* (010) AlGa$_4$As$_5$ surface in Cm, no. 8, 6.1 Å thick layer: PBE0@PBE ionisation energy 5.84 eV
* (110) zinc-blende GaP surface in F$\bar{4}$3m, no. 216, 9.6 Å thick layer: r²SCAN ionisation energy 5.60 eV [expt.: ionisation energy = 6.01 eV ((110) face)]
* KMgSb in P4/nmm, (100) surface, 9.7 Å film: GGA-PBE ionisation energy 3.54 eV
* BiSb$_3$S$_2$Te$_4$, two-dimensional structure: HSE06@PBE ionisation energy 5.18 eV
* (001) c-Si surface, d$_{slab}$ = 12.2 Å, hydrogen termination: HSE06 ionisation energy 5.38 eV
* BiSbS$_3$ in R3m, no. 160, two-dimensional structure, 2L: HSE06@PBE (remark: doubtful) ionisation energy 6.08 eV
* (100) Ge$_5$Si surface in Imm2, no. 44, d$_{slab}$ = 6.0 Å, hydrogen termination: LDA ionisation energy 4.30 eV
* (010) ZnCd$_2$STe$_2$ surface in Cm, no. 8, 8.8 Å thick layer: LDA ionisation energy 5.74 eV